Relaxed structures from a DFT study of Y on Si's site in Si2CN4 (Aea2)

They can include metastable forms and reference structures, such as a clean host or a free molecule. Learned potentials proposed many of the starting structures, and made any amorphous part.

A periodic cell (12 C, 48 N, 23 Si and 1 Y atoms, charge -1), relaxed in HSE06 with forces of up to 0.24 eV/Å left:
84
Lattice="10.9346 0 0 5.4673 -6.963 -7.2743 5.4673 6.963 -7.2743" pbc="T T T"
C 16.372 0.058 -14.384
C 10.884 -0.382 -13.739
N 10.75 0.618 -13.099
N 19.306 -1.185 -11.888
N 13.841 -1.103 -11.941
C 19.09 -0.005 -11.929
N 18.842 1.166 -11.924
C 13.689 0.084 -11.816
N 13.544 1.264 -11.641
Si 7.717 -4.2 -9.801
Si 13.19 -4.089 -9.7
Si 15.961 -2.87 -9.739
Si 10.409 -2.783 -9.726
Si 16.924 2.752 -9.741
Si 11.46 2.874 -9.741
Si 8.677 4.096 -9.672
Si 14.238 4.183 -9.708
N 16.528 1.124 -9.551
N 10.694 -1.129 -9.498
C 16.465 -0.073 -9.503
C 10.918 0.05 -9.52
N 11.138 1.229 -9.482
N 16.401 -1.266 -9.406
N 17.101 -3.982 -9.223
N 11.672 -3.702 -8.97
N 8.914 -3.228 -8.986
N 12.962 3.277 -8.979
N 15.711 3.687 -8.972
N 10.221 3.795 -8.96
N 14.444 -3.185 -8.925
N 7.495 3.073 -8.946
Si 11.488 -4.083 -7.298
Si 8.715 -2.903 -7.291
Si 14.159 -2.664 -7.28
N 13.49 -1.105 -7.297
Si 7.696 2.732 -7.268
Si 13.144 2.911 -7.31
Si 15.949 4.048 -7.312
Si 10.379 4.19 -7.3
Y 5.68 -4.637 -7.199
C 13.515 0.09 -7.191
N 5.593 5.61 -7.191
N 11.116 -5.725 -7.097
N 8.283 -1.262 -7.072
C 8.23 -0.067 -7.063
N 13.52 1.282 -7.054
N 10.691 5.841 -7.082
N 8.183 1.136 -7.004
N 10.285 -3.107 -6.562
N 11.638 3.275 -6.559
N 8.869 3.796 -6.555
N 14.4 3.84 -6.58
N 7.643 -3.925 -6.502
N 12.999 -3.741 -6.544
N 6.164 3.012 -6.524
N 15.599 -2.832 -6.442
Si 13.127 -4.137 -4.872
Si 10.426 -2.763 -4.878
Si 11.487 2.88 -4.887
Si 8.746 4.223 -4.889
Si 14.245 4.163 -4.904
Si 7.706 -4.089 -4.838
Si 4.87 -2.693 -4.794
Si 6.049 2.814 -4.826
C 10.956 0.053 -4.684
N 11.062 1.246 -4.707
N 10.847 -1.141 -4.616
C 5.447 0.051 -4.384
N 5.788 1.198 -4.425
N 5.11 -1.094 -4.267
N 13.057 3.145 -4.21
N 10.266 3.872 -4.164
N 11.614 -3.767 -4.123
N 6.155 -3.683 -4.135
N 3.395 -3.223 -4.055
N 8.911 -3.078 -4.111
N 7.556 3.251 -4.098
N 4.821 3.812 -4.136
N 2.715 1.132 -2.302
C 2.735 -0.066 -2.237
C 8.288 0.051 -2.176
N 8.096 1.238 -2.152
N 2.751 -1.263 -2.118
N 8.499 -1.128 -2.137

A periodic cell (12 C, 48 N, 23 Si and 1 Y atoms, net moment 1 μB), relaxed in HSE06 with forces of up to 0.15 eV/Å left:
84
Lattice="10.9346 0 0 5.4673 -6.963 -7.2743 5.4673 6.963 -7.2743" pbc="T T T"
C 16.378 0.059 -14.38
C 10.978 -0.459 -13.655
N 10.893 0.538 -12.998
N 13.848 -1.109 -11.964
C 19.106 0.012 -11.956
N 18.921 1.195 -11.965
N 19.293 -1.174 -11.922
C 13.673 0.073 -11.838
N 13.466 1.246 -11.678
Si 7.718 -4.195 -9.799
Si 16.935 2.744 -9.754
Si 13.191 -4.088 -9.7
Si 15.956 -2.865 -9.748
Si 10.409 -2.769 -9.719
Si 11.451 2.882 -9.743
Si 8.675 4.115 -9.677
Si 14.23 4.184 -9.721
N 10.688 -1.117 -9.491
C 16.465 -0.073 -9.505
C 10.913 0.061 -9.509
N 16.537 1.124 -9.55
N 11.133 1.24 -9.476
N 16.39 -1.264 -9.411
N 17.103 -3.965 -9.21
N 11.67 -3.702 -8.978
N 8.91 -3.22 -8.993
N 7.499 3.08 -8.953
N 12.959 3.285 -8.988
N 15.71 3.68 -8.978
N 10.219 3.813 -8.968
N 14.45 -3.193 -8.925
Si 11.482 -4.083 -7.305
Si 8.716 -2.896 -7.3
Si 14.149 -2.657 -7.291
N 13.501 -1.093 -7.315
Si 7.717 2.733 -7.281
Si 13.124 2.904 -7.322
Si 15.906 3.953 -7.322
Si 10.386 4.196 -7.307
Y 5.686 -4.602 -7.216
C 13.526 0.1 -7.203
N 5.59 5.569 -7.17
N 11.125 -5.725 -7.094
N 8.271 -1.263 -7.063
C 8.201 -0.071 -7.056
N 13.538 1.292 -7.06
N 10.696 5.842 -7.074
N 8.135 1.133 -6.995
N 12.991 -3.725 -6.551
N 10.278 -3.112 -6.564
N 11.632 3.267 -6.56
N 8.877 3.792 -6.559
N 14.386 3.84 -6.581
N 7.629 -3.916 -6.516
N 6.187 3.068 -6.514
N 15.591 -2.841 -6.449
Si 13.131 -4.113 -4.884
Si 10.422 -2.77 -4.884
Si 11.487 2.865 -4.891
Si 8.757 4.211 -4.892
Si 14.231 4.169 -4.896
Si 7.689 -4.082 -4.849
Si 4.868 -2.68 -4.799
Si 6.049 2.837 -4.806
C 10.956 0.041 -4.68
N 11.071 1.234 -4.699
N 10.837 -1.152 -4.612
N 5.75 1.224 -4.472
C 5.438 0.068 -4.416
N 5.131 -1.082 -4.288
N 13.054 3.143 -4.209
N 10.269 3.859 -4.169
N 11.614 -3.778 -4.132
N 6.143 -3.683 -4.142
N 3.386 -3.185 -4.064
N 8.905 -3.095 -4.118
N 7.561 3.254 -4.098
N 4.819 3.845 -4.139
N 2.702 1.139 -2.279
C 2.727 -0.058 -2.218
C 8.3 0.048 -2.177
N 8.089 1.231 -2.163
N 2.736 -1.254 -2.092
N 8.545 -1.126 -2.119

A periodic cell (12 C, 48 N, 23 Si and 1 Y atoms, charge +1), relaxed in HSE06 with forces of up to 0.15 eV/Å left:
84
Lattice="10.9346 0 0 5.4673 -6.963 -7.2743 5.4673 6.963 -7.2743" pbc="T T T"
C 16.314 0.04 -14.305
N 13.57 -1.214 -11.963
N 19.376 -1.199 -11.886
C 19.154 -0.017 -11.922
N 18.939 1.164 -11.932
C 13.639 -0.03 -11.794
N 13.706 1.157 -11.583
Si 15.845 -2.593 -9.783
Si 7.595 -4.089 -9.74
Si 13.188 -4.149 -9.675
Si 10.443 -2.854 -9.735
Si 11.448 2.807 -9.671
Si 16.988 2.886 -9.725
Si 8.758 4.218 -9.71
Si 14.208 4.144 -9.634
N 10.728 -1.207 -9.454
N 15.805 -0.932 -9.542
C 16.3 0.157 -9.508
C 10.909 -0.016 -9.447
N 11.078 1.172 -9.387
N 16.778 1.249 -9.421
N 17.1 -3.48 -9.163
N 11.662 -3.81 -8.958
N 8.941 -3.289 -8.981
N 14.418 -3.198 -8.922
N 12.972 3.184 -8.927
N 7.52 3.3 -8.934
N 10.255 3.826 -8.945
N 15.723 3.751 -8.918
Y 16.006 -4.948 -7.993
Si 8.784 -2.797 -7.355
Si 11.453 -4.127 -7.27
Si 7.712 2.757 -7.316
Si 13.093 2.81 -7.252
Si 10.38 4.177 -7.267
Si 14.194 -2.777 -7.224
N 8.17 1.124 -7.191
Si 15.89 3.869 -7.233
C 16.35 6.672 -7.231
C 8.172 -0.069 -7.135
N 10.993 -5.73 -7.017
N 8.168 -1.275 -7.036
N 13.751 -1.178 -7.019
C 13.599 0.007 -7.027
N 13.435 1.192 -6.983
N 5.396 5.555 -6.956
N 10.689 5.817 -6.997
N 6.878 -4.768 -6.718
N 12.962 -3.794 -6.537
N 15.617 -3.315 -6.498
N 10.262 -3.098 -6.535
N 6.187 2.955 -6.504
N 11.601 3.226 -6.517
N 14.365 3.732 -6.526
N 8.863 3.761 -6.543
N 7.755 -3.971 -6.399
Si 13.154 -4.139 -4.859
Si 4.954 -2.931 -4.898
Si 14.237 4.118 -4.855
Si 8.678 4.158 -4.889
Si 10.416 -2.731 -4.848
Si 6.036 2.676 -4.798
Si 11.432 2.909 -4.832
N 5.367 -1.287 -4.671
Si 7.768 -4.225 -4.641
N 10.742 -1.085 -4.617
C 5.524 -0.111 -4.572
C 10.848 0.112 -4.6
N 10.929 1.31 -4.512
N 5.693 1.077 -4.412
N 13.018 3.137 -4.169
N 10.222 3.973 -4.179
N 6.196 -3.836 -4.071
N 11.644 -3.703 -4.114
N 3.448 -3.214 -4.072
N 7.561 3.096 -4.086
N 4.83 3.73 -4.132
N 8.928 -3.111 -4.03
N 2.968 -1.07 -2.258
C 2.556 0.053 -2.203
N 8.366 -1.164 -2.084
C 8.311 0.02 -2.079
N 2.093 1.174 -2.094
N 8.349 1.241 -1.974

A periodic cell (12 C, 48 N, 23 Si and 1 Y atoms, charge +3), relaxed in DD-RSH-CAM:
84
Lattice="10.9346 0 0 5.4673 -6.963 -7.2743 5.4673 6.963 -7.2743" pbc="T T T"
C 16.415 -0.028 -14.328
N 19.309 1.248 -12.347
N 13.317 1.108 -12.179
C 19.313 0.047 -12.086
C 13.643 -0.041 -12.014
N 19.379 -1.114 -11.904
N 13.948 -1.177 -11.84
Si 7.868 -4.171 -9.703
Si 10.532 -2.776 -9.731
Si 16.938 2.723 -9.696
Si 11.406 2.853 -9.716
Si 14.172 4.082 -9.749
Si 13.202 -4.184 -9.642
Si 15.939 -2.865 -9.561
Si 8.667 4.138 -9.613
N 10.876 -1.162 -9.481
C 11.019 0.022 -9.514
N 16.667 1.073 -9.492
N 11.167 1.201 -9.507
C 16.497 -0.098 -9.418
N 16.338 -1.278 -9.301
N 9.021 -3.14 -8.994
N 15.65 3.623 -8.961
N 11.686 -3.798 -8.945
N 7.456 3.164 -8.877
N 12.893 3.302 -8.944
N 10.185 3.747 -8.898
N 17.322 -3.8 -8.755
N 14.444 -3.282 -8.788
N 6.437 -4.062 -7.433
Si 8.842 -2.739 -7.371
Si 11.46 -4.194 -7.289
N 13.376 -1.038 -7.328
Si 13.085 2.923 -7.273
Si 15.862 3.892 -7.287
Si 14.044 -2.534 -7.227
C 13.462 0.148 -7.205
Si 7.687 2.769 -7.221
Si 10.373 4.134 -7.232
N 16.314 5.597 -7.163
Y 15.106 -5.052 -7.142
N 13.529 1.319 -7.068
C 5.406 6.736 -7.105
N 11.24 -5.831 -7.039
C 8.21 -0.035 -7.013
N 8.066 1.135 -7.028
N 10.684 5.78 -7.025
N 8.349 -1.227 -6.948
N 7.449 -3.782 -6.755
N 12.959 -3.731 -6.537
N 10.214 -3.273 -6.528
N 6.164 3.069 -6.469
N 14.357 3.815 -6.507
N 15.436 -2.929 -6.4
N 11.62 3.232 -6.45
N 8.897 3.729 -6.439
Si 7.557 -4.212 -4.887
Si 10.378 -2.884 -4.858
Si 13.133 -4.11 -4.847
Si 4.815 -2.713 -4.783
Si 6.041 2.779 -4.778
Si 11.503 2.761 -4.795
Si 8.795 4.114 -4.765
Si 14.237 4.158 -4.827
N 10.732 -1.247 -4.62
C 10.977 -0.075 -4.634
N 11.223 1.097 -4.602
C 5.455 0.02 -4.417
N 5.725 1.18 -4.421
N 5.2 -1.138 -4.338
N 6.078 -3.763 -4.153
N 8.83 -3.282 -4.152
N 11.601 -3.877 -4.102
N 4.827 3.804 -4.111
N 3.347 -3.187 -3.992
N 7.56 3.168 -4.022
N 13.011 3.218 -4.049
N 10.285 3.673 -3.949
N 8.486 -1.159 -2.316
N 2.709 1.185 -2.156
N 2.829 -1.194 -2.071
C 2.775 -0.012 -2.143
C 8.36 -0.007 -2.149
N 8.321 1.199 -1.869

A periodic cell (12 C, 48 N, 23 Si and 1 Y atoms, charge +2, net moment 1 μB), relaxed in DD-RSH-CAM:
84
Lattice="10.9346 0 0 5.4673 -6.963 -7.2743 5.4673 6.963 -7.2743" pbc="T T T"
C 16.416 -0.018 -14.338
N 19.313 1.246 -12.347
C 19.316 0.045 -12.1
N 13.301 1.122 -12.107
C 13.633 -0.022 -11.975
N 19.379 -1.12 -11.922
N 13.947 -1.165 -11.819
Si 14.173 4.084 -9.757
Si 7.826 -4.196 -9.704
Si 10.495 -2.79 -9.714
Si 16.939 2.728 -9.699
Si 11.411 2.848 -9.725
Si 13.207 -4.167 -9.637
Si 8.667 4.128 -9.61
Si 15.978 -2.875 -9.546
N 10.837 -1.165 -9.498
C 10.999 0.016 -9.517
N 16.656 1.086 -9.492
N 11.166 1.195 -9.501
C 16.487 -0.088 -9.421
N 16.326 -1.264 -9.31
N 8.992 -3.174 -8.981
N 15.652 3.628 -8.963
N 11.684 -3.789 -8.942
N 7.455 3.159 -8.873
N 12.895 3.301 -8.945
N 10.187 3.738 -8.897
N 17.292 -3.857 -8.808
N 14.45 -3.267 -8.79
N 6.442 -4.228 -7.445
Si 11.453 -4.177 -7.284
Si 8.781 -2.785 -7.342
N 13.362 -1.041 -7.339
Si 13.079 2.922 -7.275
Si 15.862 3.878 -7.287
Y 15.199 -5.018 -7.178
Si 14.043 -2.535 -7.226
C 13.446 0.144 -7.212
Si 7.693 2.771 -7.214
Si 10.368 4.142 -7.236
N 13.512 1.315 -7.07
N 5.379 5.574 -7.138
N 11.232 -5.82 -7.045
N 8.441 -1.192 -7.013
C 8.266 -0.014 -7.037
N 8.101 1.16 -7.012
N 10.695 5.786 -7.041
C 5.352 6.708 -7.019
N 7.469 -3.764 -6.698
N 12.955 -3.726 -6.538
N 10.217 -3.256 -6.527
N 6.163 3.06 -6.463
N 11.614 3.238 -6.456
N 14.357 3.801 -6.509
N 15.43 -2.904 -6.392
N 8.893 3.752 -6.436
Si 7.553 -4.177 -4.945
Si 13.142 -4.111 -4.856
Si 10.38 -2.879 -4.863
Si 4.82 -2.71 -4.78
Si 6.047 2.784 -4.769
Si 11.495 2.775 -4.797
Si 8.797 4.139 -4.756
Si 14.233 4.149 -4.827
N 10.745 -1.241 -4.608
C 10.976 -0.066 -4.636
N 11.209 1.108 -4.616
C 5.457 0.024 -4.4
N 5.747 1.18 -4.41
N 5.182 -1.128 -4.316
N 8.834 -3.269 -4.156
N 11.609 -3.871 -4.104
N 6.078 -3.754 -4.149
N 13.01 3.209 -4.063
N 4.82 3.795 -4.104
N 3.35 -3.193 -3.988
N 7.564 3.18 -4.019
N 10.289 3.691 -3.95
N 8.486 -1.155 -2.306
C 2.789 -0.033 -2.166
N 2.757 1.158 -2.233
N 2.815 -1.217 -2.051
C 8.364 0.001 -2.149
N 8.326 1.207 -1.883

A periodic cell (12 C, 48 N, 23 Si and 1 Y atoms, charge +1, net moment 2 μB), relaxed in DD-RSH-CAM with forces of up to 0.17 eV/Å left:
84
Lattice="10.9346 0 0 5.4673 -6.963 -7.2743 5.4673 6.963 -7.2743" pbc="T T T"
C 16.323 0.036 -14.333
C 19.165 -0.002 -11.966
N 18.966 1.174 -11.981
N 13.694 -1.192 -11.918
N 19.385 -1.174 -11.941
C 13.621 -0.009 -11.824
N 13.534 1.176 -11.688
Si 15.879 -2.714 -9.754
Si 7.63 -4.136 -9.746
Si 13.176 -4.128 -9.653
Si 10.41 -2.834 -9.707
Si 11.438 2.814 -9.682
Si 16.969 2.841 -9.718
Si 8.729 4.157 -9.677
Si 14.211 4.151 -9.658
N 10.721 -1.188 -9.466
N 16.072 -1.08 -9.483
C 10.922 -0.01 -9.478
C 16.384 0.065 -9.504
N 16.689 1.213 -9.472
N 11.121 1.166 -9.45
N 17.051 -3.746 -9.172
N 11.65 -3.78 -8.944
N 8.905 -3.249 -8.944
N 14.415 -3.196 -8.883
N 7.495 3.228 -8.909
N 12.949 3.245 -8.94
N 15.705 3.718 -8.923
N 10.223 3.761 -8.922
Y 15.863 -4.908 -7.793
Si 11.458 -4.131 -7.266
Si 8.792 -2.807 -7.299
Si 7.694 2.753 -7.275
Si 13.074 2.861 -7.27
Si 10.362 4.179 -7.267
Si 14.144 -2.697 -7.211
Si 15.872 3.866 -7.246
N 13.637 -1.122 -7.098
C 8.185 -0.061 -7.078
C 13.526 0.06 -7.09
N 8.099 1.122 -7.114
N 11.06 -5.751 -7.036
N 7.084 -4.886 -6.956
N 8.266 -1.252 -6.997
N 13.397 1.236 -7.046
N 5.327 5.559 -6.994
N 10.652 5.827 -7.042
C 16.214 6.697 -7.046
N 12.959 -3.766 -6.527
N 15.569 -3.171 -6.464
N 10.286 -3.113 -6.519
N 6.176 3.011 -6.475
N 11.602 3.268 -6.507
N 14.362 3.725 -6.516
N 8.86 3.757 -6.517
N 7.734 -3.927 -6.418
Si 13.148 -4.135 -4.853
Si 4.908 -2.851 -4.858
Si 14.227 4.138 -4.852
Si 8.696 4.159 -4.861
Si 10.427 -2.746 -4.842
Si 6.027 2.723 -4.775
Si 11.446 2.888 -4.838
Si 7.719 -4.167 -4.686
N 5.275 -1.219 -4.568
N 10.742 -1.112 -4.589
C 10.902 0.072 -4.63
N 11.047 1.254 -4.612
C 5.49 -0.056 -4.529
N 5.717 1.116 -4.427
N 6.165 -3.779 -4.08
N 11.642 -3.721 -4.099
N 7.541 3.15 -4.054
N 12.995 3.208 -4.147
N 4.799 3.739 -4.104
N 10.216 3.883 -4.143
N 3.426 -3.231 -4.044
N 8.923 -3.139 -4.049
C 2.699 0.001 -2.257
N 2.429 1.162 -2.271
N 2.943 -1.165 -2.198
N 8.438 -1.132 -2.154
C 8.339 0.04 -2.109
N 8.337 1.253 -1.963

A periodic cell (12 C, 48 N, 23 Si and 1 Y atoms, net moment 1 μB), relaxed in DD-RSH-CAM with forces of up to 0.21 eV/Å left:
84
Lattice="10.9346 0 0 5.4673 -6.963 -7.2743 5.4673 6.963 -7.2743" pbc="T T T"
C 16.39 0.036 -14.362
C 10.746 -0.357 -13.65
N 10.712 0.664 -13.049
N 19.292 -1.19 -11.938
N 13.764 -1.146 -11.942
C 13.665 0.043 -11.869
C 19.094 -0.012 -11.933
N 18.868 1.159 -11.891
N 13.563 1.227 -11.767
Si 15.87 -2.747 -9.756
Si 7.648 -4.075 -9.744
Si 13.162 -4.125 -9.722
Si 10.422 -2.793 -9.722
Si 11.48 2.845 -9.697
Si 16.958 2.843 -9.722
Si 8.738 4.176 -9.695
Si 14.232 4.169 -9.684
N 10.741 -1.144 -9.516
N 16.083 -1.093 -9.488
C 10.933 0.033 -9.517
C 16.399 0.052 -9.516
N 11.124 1.21 -9.462
N 16.709 1.201 -9.496
N 17.089 -3.674 -9.132
N 11.663 -3.731 -8.96
N 8.933 -3.219 -8.962
N 14.379 -3.178 -8.964
N 10.247 3.813 -8.953
N 12.978 3.24 -8.943
N 7.51 3.254 -8.945
N 15.711 3.717 -8.946
Y 6.074 -4.976 -7.378
Si 11.489 -4.12 -7.291
Si 8.764 -2.839 -7.272
Si 14.149 -2.767 -7.319
Si 7.7 2.797 -7.296
Si 13.125 2.848 -7.283
Si 15.901 4.049 -7.283
Si 10.394 4.182 -7.278
N 11.121 -5.752 -7.08
N 8.395 -1.191 -7.096
N 13.843 -1.145 -7.086
C 8.257 -0.01 -7.132
C 13.632 0.03 -7.106
N 8.126 1.177 -7.129
N 13.421 1.195 -7.078
N 5.385 5.651 -7.126
N 10.715 5.827 -7.06
N 7.652 -3.808 -6.464
N 13.011 -3.777 -6.527
N 15.606 -3.247 -6.467
N 10.313 -3.131 -6.537
N 6.181 3.076 -6.532
N 11.631 3.249 -6.529
N 14.389 3.727 -6.532
N 8.884 3.793 -6.544
Si 10.444 -2.759 -4.862
Si 6.021 2.802 -4.852
Si 11.461 2.874 -4.856
Si 14.227 4.14 -4.883
Si 8.718 4.196 -4.885
Si 13.148 -4.151 -4.846
Si 7.747 -4.096 -4.818
Si 4.961 -2.815 -4.804
N 5.29 -1.173 -4.746
C 5.484 0.001 -4.662
C 10.932 0.063 -4.657
N 10.797 -1.121 -4.64
N 11.067 1.246 -4.622
N 5.672 1.169 -4.542
N 13.03 3.147 -4.159
N 10.236 3.87 -4.158
N 6.215 -3.718 -4.077
N 11.659 -3.721 -4.106
N 3.452 -3.211 -4.075
N 8.955 -3.131 -4.073
N 7.524 3.206 -4.115
N 4.801 3.78 -4.12
N 2.939 -1.094 -2.269
N 8.44 -1.147 -2.165
C 8.247 0.027 -2.197
N 8.072 1.209 -2.175
C 2.632 0.042 -2.136
N 2.279 1.193 -1.938

A periodic cell (12 C, 48 N, 23 Si and 1 Y atoms, net moment 1 μB), relaxed in DD-RSH-CAM with forces of up to 0.12 eV/Å left:
84
Lattice="10.9346 0 0 5.4673 -6.963 -7.2743 5.4673 6.963 -7.2743" pbc="T T T"
C 16.383 0.048 -14.382
C 10.908 -0.475 -13.704
N 10.849 0.54 -13.086
N 19.331 -1.161 -12.001
C 19.124 0.016 -11.979
N 13.828 -1.121 -11.935
C 13.665 0.062 -11.877
N 18.929 1.19 -11.945
N 13.47 1.235 -11.794
Si 7.714 -4.133 -9.779
Si 13.18 -4.122 -9.696
Si 10.431 -2.774 -9.723
Si 15.912 -2.831 -9.747
Si 16.958 2.769 -9.743
Si 11.448 2.869 -9.736
Si 8.697 4.146 -9.668
Si 14.227 4.163 -9.692
N 16.213 -1.196 -9.465
N 10.743 -1.127 -9.53
C 10.935 0.049 -9.537
C 16.434 -0.032 -9.526
N 16.655 1.139 -9.541
N 11.127 1.226 -9.506
N 17.124 -3.829 -9.19
N 11.673 -3.715 -8.963
N 8.94 -3.2 -8.98
N 12.945 3.273 -8.969
N 15.698 3.637 -8.958
N 14.439 -3.248 -8.909
N 7.489 3.171 -8.93
N 10.22 3.791 -8.946
Si 11.483 -4.102 -7.292
Si 8.759 -2.851 -7.29
Si 14.151 -2.705 -7.278
N 13.566 -1.125 -7.285
Si 7.713 2.768 -7.279
Si 13.092 2.864 -7.31
Si 15.881 3.879 -7.306
Si 10.384 4.195 -7.29
Y 5.761 -4.555 -7.229
C 13.51 0.057 -7.202
N 5.5 5.533 -7.168
N 11.128 -5.744 -7.096
N 8.407 -1.198 -7.101
C 8.259 -0.023 -7.097
N 13.437 1.241 -7.093
N 10.704 5.838 -7.08
N 8.121 1.164 -7.048
N 14.377 3.749 -6.559
N 7.641 -3.805 -6.489
N 12.982 -3.743 -6.532
N 10.294 -3.133 -6.541
N 6.191 3.069 -6.499
N 11.621 3.269 -6.536
N 8.876 3.804 -6.54
N 15.571 -2.912 -6.425
Si 13.143 -4.115 -4.865
Si 10.429 -2.77 -4.868
Si 11.483 2.865 -4.869
Si 8.741 4.205 -4.874
Si 14.233 4.161 -4.895
Si 7.705 -4.065 -4.842
Si 4.876 -2.706 -4.795
Si 6.042 2.82 -4.802
C 10.957 0.045 -4.669
N 11.125 1.224 -4.663
N 10.787 -1.136 -4.627
N 5.706 1.216 -4.474
N 5.187 -1.101 -4.354
C 5.447 0.054 -4.448
N 13.043 3.181 -4.185
N 10.247 3.836 -4.154
N 6.155 -3.691 -4.127
N 11.637 -3.746 -4.111
N 8.929 -3.126 -4.079
N 7.544 3.243 -4.086
N 4.813 3.824 -4.134
N 3.402 -3.196 -4.042
C 2.717 -0.007 -2.204
C 8.288 0.019 -2.189
N 2.576 1.178 -2.202
N 8.058 1.188 -2.206
N 2.834 -1.193 -2.136
N 8.551 -1.144 -2.105

A periodic cell (12 C, 48 N, 23 Si and 1 Y atoms, charge +1), relaxed in DD-RSH-CAM with forces of up to 0.18 eV/Å left:
84
Lattice="10.9346 0 0 5.4673 -6.963 -7.2743 5.4673 6.963 -7.2743" pbc="T T T"
C 16.331 0.03 -14.333
C 19.159 -0.012 -11.966
N 18.954 1.163 -11.976
N 13.665 -1.202 -11.932
N 19.379 -1.186 -11.943
C 13.645 -0.021 -11.804
N 13.625 1.165 -11.635
Si 15.859 -2.668 -9.781
Si 7.617 -4.108 -9.739
Si 13.178 -4.137 -9.665
Si 10.438 -2.83 -9.723
Si 11.438 2.828 -9.672
Si 16.973 2.849 -9.713
Si 8.734 4.183 -9.687
Si 14.214 4.145 -9.635
N 10.735 -1.182 -9.473
N 15.948 -1.019 -9.548
C 10.922 0 -9.48
C 16.35 0.098 -9.524
N 16.743 1.217 -9.452
N 11.104 1.178 -9.443
N 17.072 -3.615 -9.181
N 8.93 -3.248 -8.973
N 11.657 -3.787 -8.945
N 14.415 -3.201 -8.9
N 12.951 3.232 -8.919
N 7.499 3.261 -8.915
N 15.708 3.708 -8.909
N 10.227 3.791 -8.921
Y 15.938 -4.918 -7.889
Si 11.461 -4.133 -7.265
Si 8.805 -2.789 -7.342
Si 7.697 2.757 -7.292
Si 13.079 2.837 -7.253
Si 10.365 4.175 -7.257
Si 14.166 -2.735 -7.216
Si 15.878 3.857 -7.236
C 16.329 6.667 -7.212
N 11.063 -5.756 -7.052
N 13.714 -1.14 -7.079
C 8.184 -0.059 -7.104
C 13.554 0.035 -7.076
N 8.115 1.122 -7.143
N 8.248 -1.255 -7.018
N 13.378 1.207 -7.036
N 5.361 5.545 -7.009
N 10.66 5.821 -7.026
N 6.883 -4.71 -6.711
N 12.955 -3.766 -6.521
N 15.577 -3.235 -6.46
N 10.26 -3.141 -6.515
N 6.182 2.991 -6.484
N 11.603 3.255 -6.504
N 14.368 3.711 -6.515
N 8.857 3.754 -6.525
N 7.749 -3.923 -6.387
Si 13.147 -4.141 -4.851
Si 4.921 -2.883 -4.861
Si 8.68 4.148 -4.872
Si 14.229 4.125 -4.855
Si 10.418 -2.758 -4.836
Si 6.024 2.705 -4.786
Si 11.442 2.889 -4.832
Si 7.742 -4.2 -4.642
N 5.286 -1.237 -4.612
N 10.739 -1.114 -4.624
C 5.491 -0.074 -4.551
C 10.89 0.072 -4.635
N 11.024 1.256 -4.588
N 5.706 1.101 -4.431
N 13.008 3.171 -4.156
N 10.206 3.9 -4.164
N 6.187 -3.78 -4.061
N 11.642 -3.723 -4.095
N 7.534 3.132 -4.065
N 4.809 3.738 -4.112
N 3.433 -3.239 -4.046
N 8.933 -3.14 -4.018
N 2.946 -1.123 -2.238
C 2.638 0.028 -2.216
N 8.43 -1.143 -2.121
C 8.33 0.03 -2.099
N 2.286 1.174 -2.138
N 8.331 1.245 -1.978

A periodic cell (12 C, 48 N and 24 Si atoms), relaxed in DD-RSH-CAM with forces of up to 0.10 eV/Å left:
84
Lattice="10.9346 0 0 5.4673 -6.963 -7.2743 5.4673 6.963 -7.2743" pbc="T T T"
C 10.94 -0.003 -14.328
C 16.4 -0.001 -14.329
N 13.839 -1.184 -11.886
N 19.341 -1.178 -11.873
C 13.667 -0.005 -11.906
C 19.138 -0.004 -11.901
N 13.492 1.174 -11.885
N 18.933 1.17 -11.888
Si 7.669 -4.147 -9.677
Si 13.144 -4.147 -9.672
Si 10.406 -2.825 -9.674
Si 15.871 -2.812 -9.675
Si 11.469 2.811 -9.675
Si 16.933 2.823 -9.676
Si 8.735 4.143 -9.675
Si 14.198 4.145 -9.677
N 10.741 -1.182 -9.46
N 16.205 -1.169 -9.46
C 10.938 -0.007 -9.479
C 16.402 0.006 -9.478
N 11.135 1.169 -9.457
N 16.599 1.182 -9.455
N 11.637 -3.767 -8.917
N 17.103 -3.755 -8.917
N 8.903 -3.211 -8.916
N 14.369 -3.196 -8.917
N 7.499 3.211 -8.915
N 12.973 3.198 -8.916
N 10.237 3.753 -8.916
N 15.702 3.764 -8.915
Si 5.998 -4.147 -7.253
Si 8.73 -2.823 -7.25
Si 7.675 2.813 -7.252
Si 10.405 4.144 -7.25
Si 11.466 -4.147 -7.249
Si 14.2 -2.82 -7.249
Si 13.141 2.816 -7.249
Si 15.877 4.143 -7.246
C 8.203 -0.006 -7.062
N 8.026 1.173 -7.054
N 5.655 -5.789 -7.044
N 11.127 -5.788 -7.03
N 8.379 -1.185 -7.03
N 13.855 -1.178 -7.027
C 13.672 0 -7.048
N 13.489 1.178 -7.027
N 5.288 5.783 -7.028
N 10.737 5.786 -7.038
N 7.501 -3.768 -6.494
N 12.969 -3.762 -6.493
N 10.235 -3.203 -6.492
N 15.702 -3.211 -6.491
N 6.17 3.19 -6.491
N 11.638 3.206 -6.493
N 8.903 3.756 -6.491
N 14.371 3.759 -6.492
Si 7.674 -4.149 -4.827
Si 13.138 -4.149 -4.827
Si 4.938 -2.826 -4.826
Si 10.408 -2.815 -4.825
Si 6.004 2.807 -4.822
Si 11.466 2.821 -4.827
Si 8.73 4.141 -4.825
Si 14.205 4.144 -4.825
N 5.271 -1.182 -4.624
N 10.742 -1.172 -4.612
C 5.474 -0.008 -4.626
C 10.93 0.005 -4.631
N 5.677 1.166 -4.587
N 11.117 1.182 -4.61
N 6.17 -3.767 -4.068
N 11.638 -3.757 -4.068
N 3.437 -3.213 -4.066
N 8.904 -3.205 -4.068
N 7.505 3.195 -4.065
N 12.971 3.204 -4.07
N 4.771 3.75 -4.066
N 10.238 3.767 -4.069
N 2.942 -1.176 -2.192
N 8.367 -1.181 -2.199
C 2.735 -0.002 -2.209
C 8.203 0 -2.202
N 2.528 1.172 -2.186
N 8.038 1.181 -2.162
